r²SCAN run on orthorhombic Y-Co compound YCo5 (Imma) finished: mean atomic volume = 13.8 Å3/atom; vs experiment: YCo5 (P6/mmm): volume 14.02 Å³/atom (diffraction)
r²SCAN run on perovskite BaZrS3 (Pnma) finished: mean atomic volume = 24.8 Å3/atom
r2SCAN+rVV10 run on monoclinic platinum indium gallium selenide PtInGaSe5 (C2/c), no spin finished: mean atomic volume = 23.2 Å3/atom
HSE06+D3 run on trigonal bismuth telluride Bi4Te5 (P-3m1) finished: mean atomic volume = 32.5 Å3/atom
r²SCAN run on Hf5FePd14 (P4/m) finished: mean atomic volume = 15.7 Å3/atom
r²SCAN run on NiGa2ZrN4 (Pmn21) finished: mean atomic volume = 12.3 Å3/atom
r²SCAN run on tetragonal hafnium telluride HfTe (I41md) finished: mean atomic volume = 23.5 Å3/atom
r2SCAN+U run on rhombohedral BiFeO3 finished: mean atomic volume = 12.5 Å3/atom; vs experiment: volume 12.36 Å³/atom (296 K, diffraction)
r²SCAN run on rhombohedral aluminum carbide Al31C6 (R-3), no spin finished: mean atomic volume = 14.4 Å3/atom
r2SCAN+U run on monoclinic magnesium nickel manganese oxide MgNiMnO4 (C2/c) finished: mean atomic volume = 10.2 Å3/atom
r²SCAN run on tetragonal Mg-W-Ag compound Mg3W5Ag2 (P4/nmm) finished: mean atomic volume = 17.2 Å3/atom
r²SCAN run on monoclinic palladium ruthenium molybdenum oxide PdRuMoO6 (C2/c) finished: mean atomic volume = 13.0 Å3/atom
rev-vdW-DF2 run on orthorhombic molybdenum sulfide MoS4 (Cmmm) finished: mean atomic volume = 17.2 Å3/atom
r²SCAN run on orthorhombic AlGe3N5 (Pna21) finished: mean atomic volume = 12.2 Å3/atom
r²SCAN run on orthorhombic Sr-Rh-Al compound SrRhAl (Cmcm) finished: mean atomic volume = 21.9 Å3/atom
r²SCAN run on Mo2SiO6 (P42/mnm) finished: mean atomic volume = 9.9 Å3/atom
r²SCAN run on monoclinic indium aluminum oxide InAlO (Pm) finished: mean atomic volume = 16.4 Å3/atom
r²SCAN run on rhombohedral BBe4C2N (R-3m) finished: mean atomic volume = 7.7 Å3/atom
r²SCAN run on monoclinic chromium iridium molybdenum oxide CrIr2MoO10 (Pc) finished: mean atomic volume = 10.7 Å3/atom
PBEsol run on VRuAs (P-62m) finished: mean atomic volume = 14.1 Å3/atom
r²SCAN run on tetragonal niobium vanadium oxide Nb13V2O15 (P4/mmm) finished: mean atomic volume = 12.2 Å3/atom
r²SCAN run on TiMo6Se8 (R-3) finished: mean atomic volume = 19.9 Å3/atom
r2SCAN+rVV10 run on orthorhombic strontium titanium niobium nitride SrTiNb2N5 (Cmcm) finished: mean atomic volume = 11.8 Å3/atom
r²SCAN run on tetragonal strontium aluminum germanide SrAl2Ge2 (I4/mmm) finished: mean atomic volume = 22.4 Å3/atom
HSE06 run on tetragonal lithium indium vanadium sulfide Li5In2VS8 (P-42m) finished: mean atomic volume = 21.6 Å3/atom
r2SCAN+rVV10 run on GaSbTe3 (C2/m), no spin finished: mean atomic volume = 33.9 Å3/atom
r2SCAN+rVV10 run on monoclinic FS4Ti3 (C2/m) finished: mean atomic volume = 16.7 Å3/atom
r²SCAN run on Hf3WN6 (P-1), no spin finished: mean atomic volume = 12.3 Å3/atom
r²SCAN run on monoclinic C4Hf5O (C2/m) finished: mean atomic volume = 12.4 Å3/atom
r2SCAN+rVV10 run on orthorhombic tungsten manganese iron germanide WMn2Fe2Ge (Amm2) finished: mean atomic volume = 12.9 Å3/atom
r²SCAN run on AlTi4Mo16Se12S20 (P-43m) finished: mean atomic volume = 19.6 Å3/atom
r2SCAN+U run on orthorhombic niobium vanadium oxide NbV2O6 (Pca21) finished: mean atomic volume = 10.6 Å3/atom